HISS gives orthorhombic ZnCu₂SiSe₂Te₂ in Fmm2, No. 42 a calculated band gap Eg of 1.4 eV. r2SCAN+SOC predicts that orthorhombic Pd₂Ca₂Si in Immm, No. 71 (at the lattice parameters of La₂Pd₂Si) has a calculated band gap Eg of 0.0 eV. HSEsol predicts that HfVI6 in C2/m (-0.75% biaxial strain in the (0001) plane) has a calculated band gap Eg of 2.4 eV. In experiments on Si0.5Ge0.5 (alloy, amorphous), the optical gap is 1.43 eV (film, hydrogenated a-Si,Ge:H, about 50 at.% Ge, magnetron sputtered, Tauc plot). r2SCANh gives orthorhombic ordered Si₀.₅Ge₀.₅ in Fmmm, No. 69 (-0.5% isotropic strain within the (001) plane) a calculated band gap Eg of 0.5 eV. HSEsol predicts that rhombohedral ordered Mg₀.₄Hg₀.₂Zn₀.₄O in R3m, No. 160 (under 3 GPa) has a calculated band gap Eg of 1.1 eV. Experiment gives unstrained CdP2 (P43212) a band gap of 2.06 eV (single crystal, 300 K). evGW0@r2SCAN gives orthorhombic cadmium diphosphide (CdP₂) in Pna2₁, No. 33 ([010] axis strained uniaxially by -1%) a calculated band gap Eg of 2.2 eV. Experimentally, Mg0.25Zn0.75S (alloy, P63mc) has a band gap of 3.95 eV (film, 300 K, optical transmission). WC predicts that tetragonal ordered Mg₀.₂₅Zn₀.₇₅S in P4̄m2, No. 115 has a calculated band gap Eg of 2.2 eV. r2SCAN0 predicts that monoclinic ordered InAs₀.₂₅P₀.₂₅Sb₀.₅ in Cm, No. 8 has a calculated band gap Eg of 1.2 eV. HSE03 predicts that LaZnGa2 in R-3m has a calculated band gap Eg of 0.0 eV. BLYP predicts that orthorhombic AgW₅ in Cmmm, No. 65 (+2% isotropic strain within the (001) plane) has a calculated band gap Eg of 0.0 eV. MVS gives rhombohedral Al₂GaBP₄ in R3m, No. 160 a calculated band gap Eg of 1.4 eV. HSE predicts that monoclinic ordered Sc₀.₅In₀.₂₅Ga₀.₂₅N in P2/m, No. 10 has a calculated band gap Eg of 2.8 eV. r²SCAN predicts that monoclinic barium gallate (BaGa₂O₄) in C2, No. 5 has a calculated band gap Eg of 3.8 eV. HSE predicts that rhombohedral ThLiNSe in R3̄m, No. 166 ([112̄0], [11̄00] shear strain component = +2.25%) has a calculated band gap Eg of 2.7 eV. HSEsol gives tetragonal Cd₂GeTe₄ in I4̄, No. 82 (at the lattice parameters of Hg₂GeTe₄) a calculated band gap Eg of 1.3 eV. TASK gives rhombohedral CaLi₂Na₂P₂ in R3̄m, No. 166 ([11̄00] axis strained uniaxially by -0.8%) a calculated band gap Eg of 2.4 eV. SCAN0 predicts that monoclinic AlInTe₃ in P2₁/m, No. 11 has a calculated band gap Eg of 1.9 eV. rSCAN gives tetragonal AuRb₂H₅ in I4mm, No. 107 (at the lattice parameters of Cs₂AuH₅) a calculated band gap Eg of 2.0 eV. HSE predicts that rhombohedral SnCu₂Sb in R3m, No. 160 (at the lattice parameters of Au₂SnSb) has a calculated band gap Eg of 0.0 eV. GGA-PBEsol predicts that Hg4As5P3 in P1 has a calculated band gap Eg of 0.6 eV. HSE12 gives cubic InGaYLa in F4̄3m, No. 216 a calculated band gap Eg of 0.0 eV. HSE gives trigonal Zn₂Hg₃CdTe₆ in P3m1, No. 156 a calculated band gap Eg of 0.7 eV. M05 predicts that rhombohedral BeK₂Rb₂P₂ in R3m, No. 160 has a calculated band gap Eg of 2.7 eV. In the lab, unstrained Bi (R-3m) shows a smallest direct gap of 0.01 eV (0 K, L-point gap of a semimetal, indirect band overlap). HSE predicts that rhombohedral elemental bismuth (-1.6% isotropic strain within the (112̄0) plane) has a calculated band gap Eg of 0.0 eV.